Simulation summary

When Ta4Cr2C3 (space group P3m1) is calculated with DFT (r2SCAN), the shear modulus (Hill average) is 139.4 GPa, the Young's modulus (Hill average) is 354.9 GPa, the elastic constant C11 is 496.1 GPa, the elastic constant C12 is 149.1 GPa, the elastic constant C13 is 141.6 GPa and the elastic constant C33 is 489.0 GPa.
When MnRu (space group No. 123) is calculated with hybrid DFT (HSE06) (remark: doubtful: it relaxed to a cell whose proportions differ from the given one's by over 8%), the density of states within about 0.4 eV of the Fermi level is 0.505 states/eV per atom, the spin polarisation near the Fermi level is -16.28 %, the shear modulus (Hill average) is 43.27 GPa, the Young's modulus (Hill average) is 117.8 GPa, the largest spin moment on one atom is 4.364 μB and the Poisson's ratio (Hill average) is 0.361.
We ran r²SCAN+D3(BJ) on C2H8ClNOPb (space group No. 2) and found that its calculated band gap is 2.71 eV.
We ran PET-OMat-S (machine-learned potential) on V2MoSeTe5 (space group Cm) (remark: doubtful: it includes the strain energy of another functional's geometry) and found that its formation energy is -0.36 eV/atom.
When La2SnBr2 (space group R-3m) (+1% biaxial strain in the (0001) plane) is calculated with HSE12, the calculated band gap is 0.79 eV.
When C28H12F4N4O2S2 (space group No. 2) is calculated with HSE06+D3, the calculated smallest direct gap is 0.774 eV.
We ran hybrid DFT (HSE06) on GaAu3Mn (space group No. 11) and found that its density of states within about 0.2 eV of the Fermi level is 0.238 states/eV per atom, its spin polarisation near the Fermi level is -1.73 % and its largest spin moment on one atom is 4.514 μB.
When KAuC2N2 (space group R-3m) is calculated with DD-r²SCANH, the calculated smallest direct gap is 6.919 eV.
We ran hybrid DFT (HSE06) on NiY2O4 (space group No. 139) and found that its volume is 11.9 Å³/atom.
We ran r²SCAN+D3(BJ) on CI4 (space group I-42m) and found that its lattice constant a is 6.222 Å, its lattice constant c is 9.645 Å, its density is 4.621 g/cm³ and its mean distance to the nearest neighbour is 2.171 Å. Experiment gives CI4 (I-42m) a = 6.409, c = 9.558 Å. Experiment gives CI4 (phase not stated) a density of 4.32 g/cm³.
We ran MS-B86bl on TaAs2 (space group No. 12) (-2% biaxial strain in the (001) plane) and found that its volume is 17.3 Å³/atom.
When Ir3Mo (space group No. 194) (-0.5% biaxial strain in the (0001) plane) is calculated with MACE-MPA-0 (machine-learned potential), the volume is 14.4 Å³/atom. Experiment gives unstrained Ir3Mo (P63/mmc) a volume of 14.29 Å³/atom (diffraction).